lanthanum copper oxysulfide (LaCuOS) (#129) by DFT-PBEsol → formation enthalpy -2.11 eV per atom
neodymium hexaboride (NdB6) (#221) by revPBE+D3 → c33 485 GPa, c44 70.5 GPa, c66 70.5 GPa; vs measured: C44 = 59 GPa (single crystal, 200 K, ultrasonic)
TlAgSe2 (#162) by vdW-DF3-opt2 → V/N 28.2 A^3/atom; vs measured: volume = 28.01 Å³/atom (diffraction)
alpha-arsenic tritelluride by optB86b-vdW → c33 48.2 GPa, c44 42.8 GPa, c66 15.5 GPa